First-principles data

At the Tersoff (force field) level, SiO2 (silicon(IV) oxide) (Pna21) (-1.5% uniaxial strain along [001]) shows an energy relative to the unstrained structure of 1.015 meV/atom and a uniaxial stress (tension positive) of -1.366 GPa. At the DFT (PBEsol) level, AuPb4 (Ccce) (+3.6% shear strain between [100] and [001]) shows a mean nearest-neighbour distance of 2.931 angstrom, a smallest first-neighbour distance of gold of 2.915 angstrom and a distance from Au to its farthest first-shell neighbor of 3.023 angstrom. According to DFT (PBE), Ti2Cr2AlN3 (P63mc) (-3% biaxial strain in the (0001) plane) has a lattice constant a of 2.895 angstrom, a unit-cell parameter c of 22.96 angstrom, a theoretical density of 5.353 g/cm3, a mean nearest-neighbour distance of 2.109 angstrom, a smallest first-neighbour distance of aluminum of 2.731 angstrom and a distance from Al to its farthest first-shell neighbor of 2.895 angstrom. At the DFT (PBE) level, MoSi2-type FeAl2 (I4/mmm) shows a polycrystalline shear modulus in the Voigt-Reuss-Hill approximation of 112.1 GPa, a Young's modulus (Voigt–Reuss–Hill average) of 268.2 GPa, an elastic stiffness constant C11 of 261.1 GPa, an elastic stiffness constant C12 of 86.86 GPa, an elastic stiffness constant C13 of 105.2 GPa and an elastic stiffness constant C33 of 212.9 GPa. At the DFT (PBE) level, Ga5P2Bi3 (Imm2) (-3% biaxial strain in the (100) plane) shows an average volume per atom of 26.7 Å³ per atom. According to HSE06@PBE, BaAl2B2O7 (R32) (-1.5% biaxial strain in the (0001) plane) has a calculated VBM–CBM gap of 6.44 eV. As measured, unstrained BaAl2B2O7 (R32) has an optical gap of 6.19 eV. According to PBE+D3(BJ), ReSSe (R3m) has a bulk modulus B of 56 GPa. At the DFT (PBEsol) level, Li2H (P-3m1) shows a lowest ω_opt(Γ) (< 0 if imaginary) of 212.7 cm^-1. At the r²SCAN+D3(BJ) level, In2Ga2Se3Te (P3m1) shows a lattice constant a of 3.964 angstrom, a unit-cell parameter c of 33.44 angstrom, a theoretical density of 5.355 g/cm3 and a mean nearest-neighbour distance of 2.584 angstrom. At the r²SCAN+rVV10 level, AlTaO4 (aluminum orthotantalate) (C2/m) shows a calculated direct gap E_g,dir of 4.924 eV. According to DFT (PBEsol), MgTi2O4 (Fd-3m) (at 10 GPa) has a DOS within ~0.4 eV of E_F of 0.530 states/eV per atom. At the DFT (PBE) level, ScYN2 (P4/mmm) shows a theoretical density of 5.081 g/cm3, a mean nearest-neighbour distance of 2.360 angstrom, a lattice constant a of 3.348 angstrom, a unit-cell parameter c of 4.720 angstrom and an average of the 6 shortest interatomic distances from the Y site of 2.365 angstrom. At the PW91+SOC level, B1 silver monochloride shows a calculated VBM–CBM gap of 0.85 eV. As measured, it has a band gap of 3.2 eV (rock-salt, 300 K, indirect). At the r2SCAN meta-GGA level, Ta2TiCN2 (Pm) shows a formation energy from the elements of -1.05 eV atom⁻¹. At the PBE0@PBE level, pyrite-type SnO2 (Pa-3) shows a calculated direct gap E_g,dir of 2.673 eV. In experiments on SnO2 (P42/mnm), the band gap is 3.6 eV (bulk). According to HSEsol, YSc3Al2N6 (C2) (+1% biaxial strain in the (001) plane) (remark: doubtful: the step to a band edge, which was taken from another method's bands, may not hold here) has a calculated VBM–CBM gap of 1.56 eV. According to HSE06 hybrid DFT, a 2D form of NdLaSe6 (on the lattice of NdLaTe6) has a calculated VBM–CBM gap of 0.00 eV. At the DFT (PBEsol) level, Ta2Si (ditantalum silicide) (I4/mcm) (+1.5% biaxial strain in the (001) plane) shows a strain along the (001) plane normal of -1.154 %. According to DFT (PBEsol), NbSF2 (P4/mmm) (-4.5% biaxial strain in the (001) plane) has a lattice constant a of 3.869 angstrom, a unit-cell parameter c of 4.703 angstrom, a theoretical density of 3.843 g/cm3, a mean nearest-neighbour distance of 2.039 angstrom, a smallest first-neighbour distance of niobium of 1.935 angstrom and a distance from Nb to its farthest first-shell neighbor of 1.935 angstrom. At the DFT-LDA level, a 2D form of BiSb3Te6 (+3% biaxial strain in its plane) shows a reciprocal of the direction-averaged inverse hole effective mass of 0.560 m_e. At the PET-OMAD-S (machine-learned potential) level, GePt3S4 (Pmmm) shows a bulk modulus B of 85 GPa. At the HSE06 hybrid DFT level, Pb2NiWO6 (Fm-3m) shows a largest on-site spin moment of 1.745 μB. According to DFT-LDA, 2H-stannic sulfide (P-3m1) (-2.4% biaxial strain in the (0001) plane) has an energy relative to the unstrained structure of 12.77 meV/atom and an average in-plane stress (tensile positive) of -4.073 GPa. According to r2SCAN meta-GGA, Pb2Se2VO8Cl (P21) (+1.5% shear strain between [010] and [100]) (remark: doubtful) has an effective mass of electrons of 1.92 m_e. According to HSE06@PBE, Cs2Au2I3Cl3 (Fmm2) (+2.4% uniaxial strain along [001], other dimensions held) has a calculated direct gap E_g,dir of 1.050 eV. According to r2SCAN meta-GGA, PbSn4Te5 (I4/mmm) has a lattice constant a of 4.533 angstrom, a unit-cell parameter c of 32.02 angstrom, a theoretical density of 6.663 g/cm3, a mean nearest-neighbour distance of 3.176 angstrom, a smallest first-neighbour distance of tellurium of 3.161 angstrom and a distance from Te to its farthest first-shell neighbor of 3.257 angstrom. According to PET-OMAD-S+D3(BJ) (machine-learned potential), ordered WSe1.25Te0.75 (P3m1) (-1.2% biaxial strain in the (0001) plane) has an energy relative to the unstrained structure of 4.289 meV/atom and an average in-plane stress (tensile positive) of -2.794 GPa. At the DFT (PBEsol) level, LaAl6 (Pm-3m) shows a lowest ω_opt(Γ) (< 0 if imaginary) of -98.94 cm^-1. According to SevenNet-l3i5+D3(BJ) (machine-learned potential), YSc4GaN6 (P4mm) (-1% uniaxial strain along [001]) has an energy relative to the unstrained structure of 0.763 meV/atom and a uniaxial stress (tension positive) of -2.247 GPa. According to DFT (PBEsol), Cu2HgSiTe4 (I-42m) (at 4 GPa) (remark: doubtful: the gap is so narrow that the bands may be crossed or inverted) has a calculated VBM–CBM gap of 0.12 eV. According to HSE06@PBE, monoclinic zirconium(IV) oxide has a calculated VBM–CBM gap of 5.57 eV. Measurements on it find a band gap of 5.5 eV. According to WC, Sr2N (distrontium nitride) (R-3m) (+0.8% uniaxial strain along [0001]) has a lowest ω_opt(Γ) (< 0 if imaginary) of 107.1 cm^-1.